{"compound": "CuMoTi", "space_group": "No. 129", "system": "(100)-plane biaxial strain: -1.5%", "method": "AM05", "calculated band gap [eV]": 0.0}
{"compound": "NbZr3O8", "space_group": "No. 215", "method": "HSE06", "formation energy [eV/atom]": -3.2}
{"compound": "KB3S5", "space_group": "P1", "system": "-2.4% uniaxial strain along [010]", "method": "G0W0+BSE", "binding energy of the lowest direct exciton [eV]": 0.940, "energy of the lowest bright exciton [eV]": 3.915, "refractive index at 589 nm with excitons": 2.114}
{"compound": "Hf2N2Se", "space_group": "No. 71", "method": "vdW-DF", "remark": "doubtful: it includes the strain energy of another functional's geometry", "formation energy [eV/atom]": -1.8}
{"compound": "Ru2FeYLa2Si6", "space_group": "No. 5", "method": "PET-OMat-S (machine-learned potential)", "formation energy [eV/atom]": -0.7}
{"compound": "WV", "space_group": "No. 164", "system": "(3+3) SL", "method": "r2SCAN", "resistivity at 300 K [μΩ cm]": 10}
{"compound": "Zn3PdRh2", "space_group": "No. 123", "method": "HSE06", "density of states within about 0.2 eV of the Fermi level [states/eV per atom]": 0.280}
{"compound": "AuHf", "space_group": "No. 123", "method": "HSE06", "density of states within about 0.2 eV of the Fermi level [states/eV per atom]": 0.776, "mean Fermi velocity [10⁵ m/s]": 6.449}
{"compound": "CoAl2Si", "space_group": "P63/mmc", "method": "HSE06", "formation energy [eV/atom]": -0.2}
{"compound": "Rh4Zr4ZnMg3", "space_group": "No. 107", "method": "HSE06", "density of states within about 0.4 eV of the Fermi level [states/eV per atom]": 0.446, "energy of mixing from MgZrRh and ZnZrRh in the P4/nmm structure [meV/atom]": -0.423}
{"compound": "Ga2InP2As", "space_group": "No. 119", "system": "external pressure of 1.5 GPa", "method": "vdW-DF3-opt2", "volume [Å³/atom]": 23}
{"compound": "PbSn2ZnS4", "space_group": "Cm", "method": "HSE06", "calculated smallest direct gap [eV]": 1.831, "hole mass (harmonic mean over directions) [m_e]": 0.621, "shear modulus (Hill average) [GPa]": 14.52, "Young's modulus (Hill average) [GPa]": 36.66, "Poisson's ratio (Hill average)": 0.263, "longitudinal speed of sound in a polycrystal [km/s]": 2.962}
{"compound": "Sc3Ag2Zn", "space_group": "P4/mmm", "method": "PBEsol", "volume [Å³/atom]": 19}
{"compound": "RuVF6", "space_group": "No. 148", "method": "PBEsol", "lowest optical phonon at the zone centre (negative if imaginary) [cm⁻¹]": 128.5}
{"compound": "AuYTe2", "space_group": "R3m", "system": "on the lattice of AgYTe2", "method": "HSE06+D3(BJ)", "lowest optical phonon at the zone centre (negative if imaginary) [cm⁻¹]": 13.67}
{"compound": "CuAl2-type NiTa2", "method": "LDA", "density of states within about 0.4 eV of the Fermi level [states/eV per atom]": 0.940}
{"compound": "BaSrCl4", "space_group": "R-3m", "method": "PBEsol", "bulk modulus [GPa]": 36}
{"compound": "SrLa2S2F4", "space_group": "I4/mmm", "system": "+1% biaxial strain in the (001) plane", "method": "PBEsol", "volume [Å³/atom]": 18}
{"compound": "Mg2BeZnS4", "space_group": "R3m", "system": "on the lattice of Mg2BeCdS4", "method": "PBEsol", "calculated smallest direct gap [eV]": 2.476}
{"compound": "LaGeN2F", "space_group": "Cmcm", "system": "-1.6% uniaxial strain along [100]", "method": "GW (G₀W₀@r2SCAN)", "calculated smallest direct gap [eV]": 2.870}
{"compound": "SnCuNi2", "space_group": "No. 139", "method": "PBEsol", "volume [Å³/atom]": 13, "experiment": "SnCuNi2 (Fm-3m): volume 13.05 Å³/atom (diffraction)"}
{"compound": "Zn3Cd2MgTe6", "space_group": "No. 25", "method": "rev-vdW-DF2", "remark": "doubtful: it includes the strain energy of another functional's geometry", "formation energy [eV/atom]": -0.5}
{"compound": "CsKPtH2", "space_group": "R3m", "method": "TM", "formation energy [eV/atom]": -0.2}
{"compound": "Zr3HfCN3", "space_group": "No. 221", "method": "LDA", "bulk modulus [GPa]": 281}